DFT results

We ran GGA-PBEsol on the Fe-Ir-Ga compound FeIrGa (No. 189) and found that its S-wave velocity of the polycrystalline material is 2.284 km/s and its Debye temperature from elastic wave velocities is 320.8 K.
We ran PET-MAD-S 1.6+D3(BJ) (machine-learned potential) on SnSiGeSe6 (No. 5) and found that its S-wave velocity of the polycrystalline material is 1.789 km/s and its Debye temperature from elastic wave velocities is 196.1 K.
We ran PET-MAD-S 1.6 (machine-learned potential) on ordered FrNa0.25Li0.75Te (No. 121) and found that its S-wave velocity of the polycrystalline material is 1.062 km/s and its Debye temperature from elastic wave velocities is 105.4 K.
When palladium platinum zinc oxide (Pd2PtZn2O8) (No. 12) is calculated with MACE-MPA-0 (machine-learned potential), the S-wave velocity of the polycrystalline material is 1.983 km/s and the Debye temperature from elastic wave velocities is 292.2 K.
We ran r²SCAN on ordered Y3Au2Al0.5Ga0.5 (No. 139) and found that its S-wave velocity of the polycrystalline material is 2.052 km/s and its Debye temperature from elastic wave velocities is 239.8 K.
We ran GGA-PBEsol on the Fe-Pt-Pd-Ni compound Fe5Pt2Pd2Ni (No. 99) and found that its S-wave velocity of the polycrystalline material is 2.875 km/s and its Debye temperature from elastic wave velocities is 408.1 K.
When Y3ScTe8 (C2) is calculated with PET-MAD-S 1.6 (machine-learned potential), the S-wave velocity of the polycrystalline material is 1.800 km/s and the Debye temperature from elastic wave velocities is 191.7 K.
When the Co-Pt-Cu compound Co2Pt3Cu7 (No. 65) is calculated with EAM (force field), the S-wave velocity of the polycrystalline material is 1.979 km/s and the Debye temperature from elastic wave velocities is 290.4 K.
When the Ir-Fe-Ru compound IrFe6Ru2 (No. 71) is calculated with PET-OMat-S (machine-learned potential), the S-wave velocity of the polycrystalline material is 3.140 km/s and the Debye temperature from elastic wave velocities is 454.6 K.
When Ag3PtCu2Al10 (Amm2) is calculated with EAM (force field), the S-wave velocity of the polycrystalline material is 2.527 km/s and the Debye temperature from elastic wave velocities is 336.1 K.
We ran MACE-MPA-0 (machine-learned potential) on YScGa6Al4N12 (No. 5) and found that its S-wave velocity of the polycrystalline material is 3.972 km/s and its Debye temperature from elastic wave velocities is 576.6 K.
We ran GGA-PBEsol on ordered Ga0.2Al0.8As0.8Sb0.2 (No. 119) and found that its S-wave velocity of the polycrystalline material is 2.995 km/s and its Debye temperature from elastic wave velocities is 343.5 K.
We ran PET-OMAD-S (machine-learned potential) on the Zr-Nb-Ru compound Zr2Nb2Ru (No. 160) and found that its S-wave velocity of the polycrystalline material is 2.423 km/s and its Debye temperature from elastic wave velocities is 309.7 K.
We ran MACE-MPA-0 (machine-learned potential) on the Fe-Co-Ni-Pd compound FeCo6NiPd (No. 8) and found that its S-wave velocity of the polycrystalline material is 3.109 km/s and its Debye temperature from elastic wave velocities is 455.0 K.
When the V-Cr-Pd compound V3Cr3Pd2 (No. 155) is calculated with SevenNet-0 (machine-learned potential), the S-wave velocity of the polycrystalline material is 1.976 km/s and the Debye temperature from elastic wave velocities is 282.5 K.
We ran GGA-PBEsol on cesium potassium chromium telluride (Cs2KCr3Te6) (No. 12) and found that its S-wave velocity of the polycrystalline material is 1.934 km/s, its Debye temperature from elastic wave velocities is 205.3 K and its orientationally averaged effective hole mass (harmonic average) is 0.339 m0.
When hafnium cobalt arsenide (HfCo4As2) (No. 136) is calculated with GGA-PBEsol, the S-wave velocity of the polycrystalline material is 2.870 km/s and the Debye temperature from elastic wave velocities is 411.0 K.
We ran PET-OMAD-S (machine-learned potential) on the Mg-In-Y-Zn compound MgIn2Y3Zn3 (No. 38) and found that its S-wave velocity of the polycrystalline material is 2.478 km/s and its Debye temperature from elastic wave velocities is 294.5 K.
When ordered Mg2Si0.5Ge0.5O4 (No. 156) is calculated with PBEsol0, the S-wave velocity of the polycrystalline material is 4.381 km/s and the Debye temperature from elastic wave velocities is 662.5 K.
We ran r²SCAN on hafnium zirconium zinc oxide (HfZr2ZnO) (No. 36) and found that its S-wave velocity of the polycrystalline material is 3.137 km/s and its Debye temperature from elastic wave velocities is 406.1 K.
When zirconium tungstate (No. 12) is calculated with GGA-PBEsol, the S-wave velocity of the polycrystalline material is 2.083 km/s and the Debye temperature from elastic wave velocities is 265.6 K. In the lab, ZrW2O8 (P213) shows a Debye temperature of 333 K (0 K, from elastic constants, resonant ultrasound).
We ran PET-OMat-S (machine-learned potential) on ordered Hf2Mo0.25W0.75Pb (No. 139) (remark: doubtful: it relaxed to a cell whose proportions differ from the given one's by over 8%) and found that its S-wave velocity of the polycrystalline material is 1.565 km/s and its Debye temperature from elastic wave velocities is 188.9 K.
When lanthanum yttrium aluminum oxide (La4Y3AlO12) (No. 2) is calculated with MACE-MPA-0 (machine-learned potential), the S-wave velocity of the polycrystalline material is 3.176 km/s and the Debye temperature from elastic wave velocities is 433.4 K.
When ordered Hf2Pt2Al0.5In0.5Sb (No. 82) is calculated with r²SCAN, the S-wave velocity of the polycrystalline material is 2.371 km/s and the Debye temperature from elastic wave velocities is 286.5 K.
When the Sc-Ru compound Sc6Ru5 (No. 71) is calculated with GGA-PBEsol, the S-wave velocity of the polycrystalline material is 2.387 km/s and the Debye temperature from elastic wave velocities is 310.0 K.
We ran r²SCAN on potassium nickel palladium telluride (K4NiPdTe4) (No. 12) and found that its S-wave velocity of the polycrystalline material is 1.565 km/s and its Debye temperature from elastic wave velocities is 164.1 K.
We ran GGA-PBEsol on CuAlSSe (No. 9) and found that its S-wave velocity of the polycrystalline material is 2.769 km/s and its Debye temperature from elastic wave velocities is 342.7 K.
When Rb6TeSF2 (No. 225) is calculated with GGA-PBEsol, the S-wave velocity of the polycrystalline material is 1.847 km/s and the Debye temperature from elastic wave velocities is 194.2 K.
When Cs2Ti2TeSe3 (P1) is calculated with SevenNet-0 (machine-learned potential), the S-wave velocity of the polycrystalline material is 1.125 km/s and the Debye temperature from elastic wave velocities is 110.7 K.
We ran PET-OMAD-S (machine-learned potential) on the Ir-Ru-Rh-Pt compound IrRuRh3Pt2 (No. 8) and found that its S-wave velocity of the polycrystalline material is 3.206 km/s and its Debye temperature from elastic wave velocities is 441.0 K.
We ran r²SCAN on Al2In4N4SbP (No. 8) and found that its S-wave velocity of the polycrystalline material is 2.949 km/s and its Debye temperature from elastic wave velocities is 376.8 K.
We ran BLYP on ZrSnSiGeO8 (No. 119) and found that its S-wave velocity of the polycrystalline material is 3.757 km/s and its Debye temperature from elastic wave velocities is 542.8 K.